KNiPO4 (Pna21): theory against experiment

Volume. Measurements give 14.12 Å³/atom (diffraction). Calculations give 14.56 Å³/atom with PBE+U and 14.03 Å³/atom with r2SCAN+U.